Simulation summary

CdAlAsSe (R3m), cell parameters taken from ZnAlAsSe; HSE06; theoretical band gap E_g: 2.7 eV
chalcopyrite CdGeAs2 (I-42d), shear strain of +3.6% between the [001] and [110] directions; SOGGA; theoretical band gap E_g: 0.0 eV; vs measured: unstrained CdGeAs2 (I-42d): band gap = 0.57 eV
HgZnTe2 (I-42d), under 1.5 GPa pressure; PBEsol; theoretical band gap E_g: 0.2 eV
H4NF-III, shear strain of +4.5% between the [110] and [001] directions; SCAN0; theoretical band gap E_g: 10.1 eV
Pb5Si3 (Cm); rev-vdW-DF2; theoretical band gap E_g: 0.0 eV
CdZn2Te3 (Cc); DD-PBE0; theoretical band gap E_g: 1.8 eV
MgZn4Te2Se3 (P1); AM05; theoretical band gap E_g: 1.4 eV
Cu2ZnGeS3Te (Cm); r²SCAN0; theoretical band gap E_g: 2.2 eV